First-principles data

We ran r2SCAN on Co substituting for Pt in 1T-PtS2 in P-3m1 (1 in 9) and found that its calculated largest gap near EF is 0.469 eV and its calculated energy separation between the highest filled and lowest empty states is 0.000 eV. In experiments on undoped PtS2 (P-3m1), the band gap is 0.7 eV (powder, quoted from Hulliger).

We ran r²SCAN+D3(BJ) on the point defect Cl_F in K2PdF4 in P4/mmm, No. 123 (1 out of 16) (remark: doubtful) and found that its calculated largest gap near EF is 2.156 eV.

When the point defect Cr_Zn (site 3 of 3) in 6H-ZnS (1 out of 18) is calculated with HSE06 (remark: doubtful), the calculated largest gap near EF is 1.658 eV. When undoped ZnS (6H, P63mc) is measured, the band gap is 3.84 eV.

When As substituting for N (7-fold site) in Li4Ca2MgSi2N6 in C2/m (16.7% As) is calculated with r2SCAN, the calculated largest gap near EF is 2.800 eV and the calculated energy separation between the highest filled and lowest empty states is 2.800 eV.

We ran HSE06 on the point defect Cu_Zn (site 4 of 5) in MgZn5S4Se2 in Cm, No. 8 (1 out of 10) and found that its calculated largest gap near EF is 2.531 eV and its calculated energy separation between the highest filled and lowest empty states is 0.000 eV.

We ran HISS on Be2HgZnS4 in Cm and found that its calculated largest gap near EF is 3.291 eV and its calculated energy separation between the highest filled and lowest empty states is 3.291 eV.

When Ac2CoSnO6 in C2/m is calculated with TPSSh (remark: not the ground state), the calculated largest gap near EF is 2.265 eV, the calculated energy separation between the highest filled and lowest empty states is 2.265 eV and the largest on-site spin moment is 2.640 μ_B.

We ran HSE06 on bixbyite In2O3 in Ia-3, No. 206 and found that its calculated largest gap near EF is 2.632 eV and its calculated energy separation between the highest filled and lowest empty states is 2.632 eV. As measured, it has a band gap of 2.6 eV (cubic, indirect, forbidden).

When the point defect In_Ge in ordered Sn0.5Ge2Si0.5N4 in I-4, No. 82 (1 out of 8) is calculated with r²SCAN0 (remark: doubtful), the calculated largest gap near EF is 2.616 eV.

We ran HSE06 on the point defect S_F (4-fold site) in CsPb2F5 in I4/mmm, No. 139 (1 out of 20) and found that its calculated largest gap near EF is 2.694 eV and its calculated energy separation between the highest filled and lowest empty states is 0.000 eV.

We ran HSE06 on MgPbSnSe3 in P3m1, No. 156 and found that its calculated largest gap near EF is 0.620 eV and its calculated energy separation between the highest filled and lowest empty states is 0.620 eV.

We ran HSE06 on As substituting for Se (2-fold site) in Ga5P3Se3 in Pm (1 in 9) and found that its calculated largest gap near EF is 1.146 eV and its calculated energy separation between the highest filled and lowest empty states is 0.000 eV.

We ran RS-DDH on the point defect N_O in NaGaGeO4 in I-4, No. 82 (1 out of 20) and found that its calculated largest gap near EF is 5.302 eV, its calculated energy separation between the highest filled and lowest empty states is 5.302 eV, its M_tot per cell is 1 μ_B and its largest on-site spin moment is 0.611 μ_B.

We ran evGW0@r²SCAN on the point defect Ir_Hf in HfS3 in P2_1/m, No. 11 (25% Ir doping) (remark: doubtful) and found that its calculated largest gap near EF is 1.071 eV. As measured, undoped HfS3 (ZrSe3 type, P21/m) has an optical gap of 2.8 eV (optical absorption).

We ran r2SCAN on In substituting for Ga (site 3 of 3) in Ga3AlP3As in Pmm2 (1 in 12) and found that its calculated largest gap near EF is 1.685 eV and its calculated energy separation between the highest filled and lowest empty states is 1.685 eV.

We ran r2SCAN on the point defect Pd_Al in chalcopyrite CuAlTe2 (1 out of 8) and found that its calculated largest gap near EF is 1.228 eV and its calculated energy separation between the highest filled and lowest empty states is 0.000 eV. Measurements on undoped CuAlTe2 (I-42d) find a band gap of 2.06 eV (approximate).